DFT results

PBE0@PBE predicts that ordered Mg0.875Zn0.125O [P2/m] has a calculated lowest direct band-gap energy E_dir of 6.198 eV.
HSE06@PBE predicts that GaAlN2 [P3m1] (+1% uniaxial strain along [0001]) has a calculated lowest direct band-gap energy E_dir of 3.970 eV.
HSE06@PBE gives cubic lanthanum aluminum oxide [Pm-3m] (+1.5% uniaxial strain along [111]) a calculated lowest direct band-gap energy E_dir of 5.283 eV. Measurements on unstrained LaAlO3 (perovskite, R-3c) find a band gap of 5.6 eV.
HSE06@PBE predicts that BN [P63/mmc] (+0.5% biaxial strain in the (0001) plane) has a calculated lowest direct band-gap energy E_dir of 4.881 eV. Experimentally, BN (hexagonal layered, P63/mmc) has a smallest direct gap of 6.36 eV (film, 300 K, photocurrent excitation spectroscopy).
HSE06@PBE gives wurtzite zinc(II) sulfide [P6_3mc] (+1.6% uniaxial strain along [11-20]) a calculated lowest direct band-gap energy E_dir of 3.403 eV. In the lab, unstrained ZnS (2H, P63mc) shows a band gap of 3.91 eV (2 K, gap at Gamma).
hybrid DFT (HSE06) predicts that InN [F-43m] has a calculated lowest direct band-gap energy E_dir of 0.336 eV. In the lab, InN (F-43m) shows a band gap of 0.61 eV (zincblende, direct).
PBE+D3 predicts that Ge2N2O [Imm2] (+1.5% uniaxial strain along [010]) has a calculated lowest direct band-gap energy E_dir of 2.925 eV.
GW (G0W0 from PBE) gives InGa2YN4 [P3m1] a calculated lowest direct band-gap energy E_dir of 1.486 eV.
hybrid DFT (HSE06) predicts that In2GaAs3 [P3m1] (+4.5% biaxial strain in the (0001) plane, other dimensions held) has a calculated lowest direct band-gap energy E_dir of 0.298 eV.
hybrid DFT (HSE06) gives InScO3 [P3m1] a calculated lowest direct band-gap energy E_dir of 3.661 eV.
GW (G0W0 from PBE) gives calcium iron hydride (Ca2FeH6) [Fm-3m] (on the lattice of Ca2OsH6) a calculated lowest direct band-gap energy E_dir of 2.571 eV.
rev-vdW-DF2+U predicts that ilmenite-type MnGeO3 [R-3] has a calculated lowest direct band-gap energy E_dir of 2.393 eV.